Formula & Symmetry & System & Theory & Remark & Result & measured \\
\hline
HfTiSi2O8 & I-4m2, tetragonal & - & PBEsol & - & formation energy -3.10 eV per atom & - \\
GeCl2F & I4/mmm, tetragonal & - & PBEsol+D3(BJ) & doubtful: it includes the strain energy of another functional's geometry & formation energy -1.25 eV per atom & - \\
Zr2IrNi3Si4 & P-4m2, tetragonal & +1% biaxial strain in the (001) plane & r2SCAN & - & lattice constant a 3.884 Å; lattice constant c 9.326 Å; density 7.826 g/cm³; mean distance to the nearest neighbour 2.391 Å; shortest distance from Zr to its first shell of neighbours 2.955 Å; longest distance from Zr to its first shell of neighbours 3.353 Å & - \\
Ta3Ge & I-4, tetragonal & on the lattice of Ta3Si & PET-MAD-S 1.6 (machine-learned potential) & - & bulk modulus 197 GPa & - \\
Fe3Co & Immm & +3% biaxial strain in the (010) plane & BEEF-vdW & - & density of states within about 0.2 eV of the Fermi level 0.492 states/eV per atom; mean Fermi velocity 4.491 10⁵ m/s; spin polarisation near the Fermi level -34.75 %; largest spin moment on one atom 2.710 μB & - \\
Ni2RuAl4 & R3m, rhombohedral & - & r²SCAN+rVV10 & doubtful: the average over energy may be far from the value at the Fermi level itself, and can even change the other way & density of states within about 0.2 eV of the Fermi level 0.645 states/eV per atom & - \\
YAgCuZn & F-43m & - & HSE06 & doubtful: it includes the strain energy of another functional's geometry & formation energy -0.20 eV per atom & - \\
HfTa & Pm-3m, cubic & -2.25% biaxial strain in the (001) plane & PBEsol & - & volume 19.2 Å³ per atom & - \\
CsMg2Cu2As3 & Pmmm, orthorhombic & - & SevenNet-l3i5 (machine-learned potential) & without LO-TO splitting & highest zone-center phonon 268 cm⁻¹ & - \\
double perovskite NaLa2TaO6 & - & - & r2SCAN & - & lattice constant a 5.691 Å; lattice constant b 5.971 Å; lattice constant c 9.878 Å; density 6.920 g/cm³; mean distance to the nearest neighbour 2.102 Å; β of the conventional cell 124.3 ° & - \\
MoPt3 & I4/mmm, tetragonal & - & LDA & - & calculated band gap 0.00 eV & - \\
Na2O & Pnma, orthorhombic & - & PBEsol & - & calculated band gap 1.88 eV & - \\
WMo3SSe7 & Pm, monoclinic & - & r²SCAN-L & - & calculated band gap 0.89 eV & - \\
MoAg4 & I4/m & - & LAK & - & magnetic moment 0.64 μB per atom & - \\
β-AgGaO2 & - & -0.5% biaxial strain in the (100) plane & HSE06 & - & calculated band gap 1.84 eV & unstrained AgGaO2 (β, cristobalite structure, Pna21): band gap 2.18 eV \\
PdSn4 & Ccce, orthorhombic & +1% uniaxial strain along [100] & AM05 & doubtful & density of states within about 0.2 eV of the Fermi level 0.416 states/eV per atom & - \\
Ti2Ni4ZnAl & P-3m1 & -3.6% uniaxial strain along [1-100] & optB86b-vdW & - & density of states within about 0.2 eV of the Fermi level 0.770 states/eV per atom & - \\
CsCrTe2 & R3m & - & MACE-MPA-0 (machine-learned potential) & - & bulk modulus 31 GPa & - \\
Ni8GaGe2 & Immm & - & r2SCAN & - & volume 11.6 Å³ per atom & - \\
V3Nb3Ge2Si & P-62m & at 5 GPa & r2SCAN & - & magnetic moment 0.42 μB per atom & - \\
Si2S3 & R-3 & - & vdW-DF2 & - & calculated band gap 0.71 eV & - \\
Cu4Si & I4/m, tetragonal & +1% uniaxial strain along [110] & PET-OMat-S (machine-learned potential) & - & volume 11.9 Å³ per atom & - \\
CoNi3 & P-6m2 & +0.5% biaxial strain in the (0001) plane & HSE06 & - & spin polarisation near the Fermi level -55.95 %; largest spin moment on one atom 2.148 μB & unstrained CoNi3 (alloy, Fm-3m): ordered moment 1.9 μB (for Co, neutron diffuse scattering) \\
BaCuTeF & P4/nmm, tetragonal & on the lattice of BaCuSeF & r²SCAN+D3(BJ) & - & hole mass (harmonic mean over directions) 0.462 m_e & - \\